1. tetragonal PbCr2GeO6 [#99]: rev-vdW-DF2 volumetric mass density 6.377 g/cm^3, mean nearest-neighbour (NN) spacing 1.912 angstrom, a-axis length 3.701 angstrom, c-axis length 9.122 angstrom, average first-shell bond length around the Cr site 1.848 angstrom
2. tetragonal ordered In0.5Al0.5P [#115]: PET-OMat-S (machine-learned potential) volume per atom 23 A^3/atom
3. tetragonal Fe2PtNi9 [#123], uniaxial strain ε = +2% along [100]: PBE DOS within ~0.4 eV of E_F 1.096 states/eV per atom, spin polarization near the Fermi level -54.59 %, largest on-site spin moment 2.899 μB, total energy per atom referenced to zero strain 2.262 meV atom⁻¹, uniaxial stress (+ tensile, − compressive) 3.180 GPa
4. hexagonal MnTe [#194]: TPSS (remark: not the ground state) DOS within ~0.2 eV of E_F 0.832 states/eV per atom, average electron speed at the Fermi level 3.808 10⁵ m/s, spin polarization near the Fermi level -26.76 %, largest on-site spin moment 3.682 μB [observed: ordered moment = 4.62 μB (for Mn, at 2 K, by neutron diffraction, on a single crystal)]
5. monoclinic GeSi2N4 [#6], ε_biax = -2.4% in the (100) plane, all other strains zero: PBE mean biaxial stress (tension positive) -13.19 GPa
6. orthorhombic RuTiS4 [#65], at a pressure of 10 GPa: r2SCAN theoretical electronic band gap 0.0 eV
7. trigonal NiAgAl3 [#156]: PBEsol volume per atom 15 A^3/atom
8. monoclinic ordered Sc0.125Al0.875N [#6]: PBE wavenumber of the lowest-lying optical phonon at the Brillouin zone centre (negative if imaginary) 141.1 1/cm, average high-frequency dielectric constant 4.905, direction-averaged n(0) 2.215
9. orthorhombic TiB [#62], under biaxial strain of -0.5% in the (001) plane: LDA longest center-to-vertex distance in the B coordination polyhedron 1.779 angstrom, out-of-plane strain normal to (001) 0.214 %
10. trigonal ordered CdS0.5Te0.5 [#156]: PBEsol (remark: without LO-TO splitting) top zone-centre optical mode 258 1/cm
11. Mo4AlSe8 [F-43m]: MACE-MPA-0 (machine-learned potential) VRH shear modulus G 36.42 GPa, Hill-averaged Young's modulus 95.27 GPa, C11 125.8 GPa, C12 61.03 GPa, C44 39.39 GPa, isotropic Poisson ratio (VRH) 0.308
12. trigonal Hg6S2Se3Te [#156]: MACE-MPA-0 (machine-learned potential) C44 11.39 GPa, isotropic Poisson ratio (VRH) 0.352, v_L (polycrystal) 2.807 km/s, transverse sound velocity v_t of the polycrystalline aggregate 1.340 km/s, Debye characteristic temperature from elastic data 143.2 K
13. GeSiO4 [Fmmm]: PBEsol m_e* 0.53 m0
14. wurtzite ZnSe [#186]: PBEsol a-axis length 3.974 angstrom, c-axis length 6.530 angstrom, volumetric mass density 5.368 g/cm^3, mean nearest-neighbour (NN) spacing 2.437 angstrom, shortest Se nearest-neighbour distance 2.437 angstrom, longest center-to-vertex distance in the Se coordination polyhedron 2.442 angstrom [observed: a = 3.98, c = 6.53 Å (wurtzite), density = 5.26 g/cm³ (wurtzite, 300 K)]
15. tetragonal Fe2NiB [#82]: PBEsol DOS within ~0.4 eV of E_F 0.909 states/eV per atom, spin polarization near the Fermi level -20.14 %, largest on-site spin moment 1.858 μB
16. monoclinic Bi2AsPO8 [#5], lattice fixed to that of Au2AsPO8: PBEsol theoretical electronic band gap 3.3 eV